First-principles data

compound; symmetry; functional; result; experiment
EuF2; Fm-3m; r2SCAN+D4; a-axis lattice constant 5.795 angstrom; a = 5.836 Å (fluorite)
tetragonal BaMoO₄; -; vdW-DF2; "elastic modulus C33 82.8 GPa; elastic modulus C44 27.8 GPa; elastic modulus C66 31.7 GPa"; -
YbIn3; Pm-3m; BEEF-vdW; "P-wave velocity 2.89 km/s; transverse sound speed c_T 1.70 km/s; characteristic Debye temperature Θ 188 K"; -
KPb₂Cl₅; P2₁/c; rVV10; V/N 28 A^3/atom; volume = 27.44 Å³/atom (diffraction)